{"formula": "B2 CoGa", "sg": "Pm-3m", "case": "-1.5% biaxial strain in the (001) plane", "measured": "unstrained CoGa (Pm-3m): volume 11.92 Å³/atom (diffraction)", "xc": "DFT (PBEsol)", "volume per atom [Å³/atom]": 11.4}
{"formula": "AgCuGa2Se4", "sg": "I-4", "case": "-2.25% uniaxial strain along [110], other dimensions held", "xc": "DFT (PBEsol)", "remark": "doubtful: the gap is so narrow that the bands may be inverted", "harmonic mean of the directional hole effective masses [m_e]": 0.104}
{"formula": "Ni10ZrBa", "sg": "P6/mmm", "xc": "DFT (PBE)", "ΔE_f [eV atom⁻¹]": -0.05}
{"formula": "Sn2CGe", "sg": "P-4m2", "case": "under an applied pressure of 3 GPa", "xc": "r2SCAN meta-GGA", "remark": "without LO-TO splitting", "top zone-centre optical mode [cm-1]": 499}
{"formula": "MgAgAs-type NiLuSb", "measured": "longitudinal speed of sound 4.5 km/s (polycrystal, 295 K, ultrasonic pulse measurement), transverse speed of sound 2.585 km/s (polycrystal, 295 K, ultrasonic pulse measurement)", "xc": "PET-OMat-S+D3(BJ) (machine-learned potential)", "polycrystalline longitudinal elastic wave velocity v_l [km/s]": 4.457, "transverse sound velocity v_t of the polycrystalline aggregate [km/s]": 2.670, "Debye temperature Θ_D from the average sound velocity [K]": 325.8}
{"formula": "TiTa2C3", "sg": "C2/m", "xc": "DFT (PBE)", "volume per atom [Å³/atom]": 10.9}
{"formula": "AlGa2In3As6", "sg": "Cm", "xc": "SCAN", "remark": "doubtful: the gap is so narrow that the bands may be inverted", "electron effective mass [m_e]": 0.02}
{"formula": "monoclinic gadolinium sesquioxide", "sg": "C2/m", "measured": "optical gap 5.1 eV (roughly, at an unstated temperature, by electron energy-loss spectroscopy, on a thinned polycrystal)", "xc": "r2SCAN meta-GGA", "computed band gap [eV]": 3.95}
{"formula": "ordered In0.5Ga0.5P0.75Sb0.25", "sg": "Amm2", "xc": "TPSS", "remark": "doubtful: it includes the strain energy of another functional's geometry", "ΔE_f [eV atom⁻¹]": -0.18}
{"formula": "AlCuNb2", "sg": "Pmmm", "xc": "PET-OMat-S (machine-learned potential)", "volume per atom [Å³/atom]": 16.0}
{"formula": "Ni6Pt15Ti7", "sg": "P-3m1", "xc": "DFT (PBE)", "lattice parameter a [Å]": 5.496, "lattice parameter c [Å]": 15.46}
{"formula": "zinc-blende aluminium arsenide", "sg": "F-43m", "case": "shear strain of +4.5% between the [110] and [001] directions", "measured": "unstrained AlAs (F-43m): band gap 2.23 eV", "xc": "HSE06@PBE", "computed band gap [eV]": 1.84}
{"formula": "Ga2MgSiO6", "sg": "P-6m2", "xc": "vdW-DF-C09", "computed band gap [eV]": 0.52}
{"formula": "ordered Hg0.8Zn0.2Se", "sg": "R3m", "case": "+2% strain applied along the [0001] axis", "xc": "DFT (PBE)", "E(ε) − E(0) [meV/atom]": 2.353, "uniaxial tensile stress (negative in compression) [GPa]": 1.202}
{"formula": "Ti2NbPt", "sg": "Fm-3m", "xc": "DFT (PBEsol)", "mass density [g/cm3]": 10.27, "mean nearest-neighbour distance [Å]": 2.721, "lattice parameter a [Å]": 6.283, "average of the 8 shortest interatomic distances from the Nb site [Å]": 2.721}
{"formula": "VTi2CN2", "sg": "P-3m1", "xc": "SevenNet-0 (machine-learned potential)", "lowest zone-center optical phonon frequency (negative if imaginary) [cm-1]": 105.0}
{"formula": "NiPtIr2Ge4", "sg": "Pm", "xc": "optB88-vdW", "remark": "doubtful: it includes the strain energy of another functional's geometry", "ΔE_f [eV atom⁻¹]": -0.25}
{"formula": "Pd3MnBaB", "sg": "Pnma", "xc": "DFT (PBE)", "highest spin moment of any atom [Bohr magnetons]": 3.820}
{"formula": "cubic strontium titanium trioxide", "sg": "Pm-3m", "case": "under an applied pressure of 4 GPa", "measured": "SrTiO3 (cubic perovskite, Pm-3m) at ambient pressure: smallest direct gap 3.75 eV", "xc": "GW (G₀W₀@PBE)", "computed E_g (direct) [eV]": 3.723}
{"formula": "Mg5CdO6", "sg": "C2/m", "case": "-0.75% biaxial strain in the (001) plane", "xc": "PET-MAD-S 1.6 (machine-learned potential)", "E(ε) − E(0) [meV/atom]": 1.209, "mean in-plane stress σ_∥ (positive = tensile) [GPa]": -2.673}
{"formula": "Be2PbGe2", "sg": "P4/nmm", "case": "[100] axis strained by +4.5%, remaining dimensions unchanged", "xc": "PW91", "remark": "doubtful: the k-mesh, or the interpolation on it, may be too coarse", "D(E) averaged from about 0.2 eV below to about 0.2 eV above E_F [states/eV per atom]": 0.214}
{"formula": "CuCo2Ru", "sg": "Imm2", "xc": "DFT (PBE)", "D(E) averaged from about 0.2 eV below to about 0.2 eV above E_F [states/eV per atom]": 1.227, "average band velocity magnitude at E_F [10⁵ m/s]": 2.211, "near-E_F spin polarization [%]": -11.10, "highest spin moment of any atom [Bohr magnetons]": 1.418}
{"formula": "Mn3Cs2N2Se", "sg": "P6/mmm", "xc": "DFT-LDA", "remark": "not the ground state", "total magnetic moment per atom [Bohr magnetons per atom]": 1.67}
{"formula": "FeMoPBi", "sg": "Pm", "xc": "DFT (PBE)", "total magnetic moment per atom [Bohr magnetons per atom]": 0.30}